Simulation summary

compound & symmetry & system & measured & functional & remark & calculated band gap [eV] \\
\hline
fluorite HfO₂ & - & - & HfO2 (monoclinic, P21/c): band gap 5.7 eV & LDA & - & 3.73 \\
KBr & Fm-3m, #225 & on the lattice of KCl & unstrained KBr (rock salt, Fm-3m): band gap 7.4 eV (mostly low-temperature values) & r²SCAN & - & 5.47 \\
Zn₃Rb₂GeAs₄ & C222, #21 & +2% biaxial strain in the (001) plane & - & MS2 & - & 0.00 \\
In2TeSe & R3m & - & - & HSE03 & - & 0.48 \\
HfSSe & R3m, #160 & - & - & LDA & - & 0.00 \\
AlGa₃N₄ & P3m1, #156 & +2% uniaxial strain along [0001], other dimensions held & AlGa3N4 (alloy, P63mc): band gap 3.95 eV (film, 106 nm, 300 K, spectroscopic ellipsometry) & r²SCAN & - & 2.50 \\
BiBaO₂Cl & Cmcm, #63 & +2% biaxial strain in the (001) plane & unstrained BiBaO2Cl (Cmcm): band gap 3.71 eV (powder, UV-vis diffuse reflectance) & HSEsol & - & 4.39 \\
Ge₄N₄SO & Cm, #8 & - & - & LDA & - & 2.18 \\
altaite (PbTe) & - & - & band gap 0.31 eV (rock salt, 300 K) & WC & - & 0.74 \\
Zr₂SiN₄ & Pm, #6 & - & - & PW91 & - & 1.93 \\
Ba2BiTaO6 & R-3 & +2.4% biaxial strain in the (10-10) plane, other dimensions held & Ba2BiTaO6 (R-3): band gap 3.2 eV (film, 40 nm, optical absorption) & GGA-PBEsol & doubtful: the cells may differ in a second way, such as a distortion that only some of them made, so their differences needn't come from the stated change & 2.48 \\
WNbTa₂Se₈ & P2/m, #10 & - & - & GGA-PBEsol & - & 0.00 \\
Sn₂PbBaO₆ & P4/mmm, #123 & +1.2% shear strain between [100] and [001] & - & HSE06@PBE & - & 2.85 \\
YScInN3 & Imm2 & - & - & HSE & - & 2.27 \\
W₃TaGeSi₇ & Cm, #8 & +4.5% uniaxial strain along [010] & - & GGA-PBE & - & 0.00 \\
W₃Nb & P4/mmm, #123 & +1.5% shear strain between [100] and [001] & - & GGA-PBEsol & - & 0.00 \\
InAl2As3 & P3m1 & -3% biaxial strain in the (0001) plane & - & r²SCAN & - & 1.11 \\
SnSi3CGe3 & Cm & +1.5% biaxial strain in the (010) plane & - & GFN1-xTB (tight binding) & - & 0.00 \\
ZrAl₂BaO₆ & R32, #155 & - & - & r²SCAN & - & 3.51 \\
SnTiSr₂O₆ & P4/mmm, #123 & +1% uniaxial strain along [100], other dimensions held & - & SCAN & - & 3.24 \\
ZnMgO₂ & P3m1, #156 & +1.5% biaxial strain in the (0001) plane & Mg0.5Zn0.5O (alloy): band gap 4.5 eV (film, metastable solid solution) & HSE06@PBE & - & 3.44 \\
NiCs₃F₅ & P4/mbm, #127 & - & - & r²SCAN & - & 1.92 \\
Ga₃ScO₆ & Cm, #8 & - & - & GGA-PBEsol & - & 2.78 \\
ZnMg₅O₆ & P31m, #157 & +0.75% shear strain between [11-20] and [0001] & - & GGA-PBE & - & 2.92 \\